Calculated properties

At the DFT (PBEsol) level, Sn6STe5 (P-3m1) (remark: without LO-TO splitting) shows a highest phonon wavenumber at q = 0 (without LO–TO splitting) of 183 cm-1. According to BEEF-vdW, H2Hg2O3 (P-3m1) (remark: without LO-TO splitting) has a highest phonon wavenumber at q = 0 (without LO–TO splitting) of 3726 cm-1. According to EAM (force field), TaPd2Ni (P4/mmm) (remark: doubtful: it relaxed to a cell whose proportions differ from the given one's by over 8%; without LO-TO splitting) has a highest phonon wavenumber at q = 0 (without LO–TO splitting) of 234 cm-1. According to PET-OMat-S (machine-learned potential), Mg2AgInSe4 (I-42m) ((100) biaxial strain, ε = +0.75%) (remark: without LO-TO splitting) has a highest phonon wavenumber at q = 0 (without LO–TO splitting) of 265 cm-1. According to HSEsol, W2GaP (P4mm) (remark: without LO-TO splitting) has a highest phonon wavenumber at q = 0 (without LO–TO splitting) of 327 cm-1. According to PET-MAD-S 1.6 (machine-learned potential), InAlAsP (P2221) (remark: without LO-TO splitting) has a highest phonon wavenumber at q = 0 (without LO–TO splitting) of 386 cm-1. At the PET-OMAD-S (machine-learned potential) level, TaTiW2 (Fm-3m) (remark: without LO-TO splitting) shows a highest phonon wavenumber at q = 0 (without LO–TO splitting) of 258 cm-1. At the optB88-vdW level, magnesium dicarbide (P42/mnm) (remark: without LO-TO splitting) shows a highest phonon wavenumber at q = 0 (without LO–TO splitting) of 1911 cm-1. Experiment gives CdS (F-43m) a highest zone-centre phonon of 246 cm⁻¹ (film, 4.1 nm, 100 K, in situ resonant Raman). At the PET-OMAD-S (machine-learned potential) level, hexagonal cadmium monosulfide (uniaxial [1-100] strain of -2.25%) (remark: without LO-TO splitting) shows a highest phonon wavenumber at q = 0 (without LO–TO splitting) of 297 cm-1. According to HSE06 hybrid DFT, TaSiCSn (R3m) (remark: without LO-TO splitting) has a highest phonon wavenumber at q = 0 (without LO–TO splitting) of 918 cm-1. According to PET-MAD-S 1.6 (machine-learned potential), KNa2LaI6 (R3) (remark: without LO-TO splitting) has a highest phonon wavenumber at q = 0 (without LO–TO splitting) of 152 cm-1. At the PET-OMAD-S+D3(BJ) (machine-learned potential) level, copper aluminium ditelluride (Pm) (at 0.5 GPa) (remark: doubtful; without LO-TO splitting) shows a highest phonon wavenumber at q = 0 (without LO–TO splitting) of 362 cm-1. According to PET-MAD-S 1.6 (machine-learned potential), Pb6SnS7 (R-3m) (remark: without LO-TO splitting) has a highest phonon wavenumber at q = 0 (without LO–TO splitting) of 243 cm-1. At the r2SCAN meta-GGA level, MgAg2Al2 (C2/m) (at 1.5 GPa) (remark: without LO-TO splitting) shows a highest phonon wavenumber at q = 0 (without LO–TO splitting) of 350 cm-1. According to EAM (force field), MoAu3 (Pmmn) (remark: without LO-TO splitting) has a highest phonon wavenumber at q = 0 (without LO–TO splitting) of 140 cm-1. According to DFT (PBEsol), SrAgZn2Si2 (P-3m1) (remark: without LO-TO splitting) has a highest phonon wavenumber at q = 0 (without LO–TO splitting) of 283 cm-1. According to rev-vdW-DF2, Pd2AuIn3 (P-3m1) (remark: without LO-TO splitting) has a highest phonon wavenumber at q = 0 (without LO–TO splitting) of 142 cm-1. According to HSE06 hybrid DFT, TaRhCo (P63/mmc) ((0001) biaxial strain, ε = -1.5%) (remark: without LO-TO splitting) has a highest phonon wavenumber at q = 0 (without LO–TO splitting) of 255 cm-1. At the DFT (PBEsol) level, LuNbGe4 (Amm2) (remark: doubtful: it relaxed to a cell whose proportions differ from the given one's by over 8%; without LO-TO splitting) shows a highest phonon wavenumber at q = 0 (without LO–TO splitting) of 242 cm-1. According to DFT (PBEsol), CaIn2TiO6 (R3) (at 6 GPa) (remark: without LO-TO splitting) has a highest phonon wavenumber at q = 0 (without LO–TO splitting) of 659 cm-1. Experimentally, unstrained SiC (3-layer polytype, F-43m) has a highest zone-centre phonon of 795 cm⁻¹ (Raman). According to DFT (PBEsol), 8H-carborundum (+3% strain along the [1-100] axis, no transverse cell relaxation) (remark: without LO-TO splitting) has a highest phonon wavenumber at q = 0 (without LO–TO splitting) of 924 cm-1. At the EAM (force field) level, Ta2Pd (I4/mcm) (remark: without LO-TO splitting) shows a highest phonon wavenumber at q = 0 (without LO–TO splitting) of 253 cm-1. At the DFT (PBEsol) level, ZrTiGe2O8 (C222) (remark: without LO-TO splitting) shows a highest phonon wavenumber at q = 0 (without LO–TO splitting) of 820 cm-1. According to r2SCAN meta-GGA, ordered AlP0.75Sb0.25 (R3m) (remark: without LO-TO splitting) has a highest phonon wavenumber at q = 0 (without LO–TO splitting) of 459 cm-1.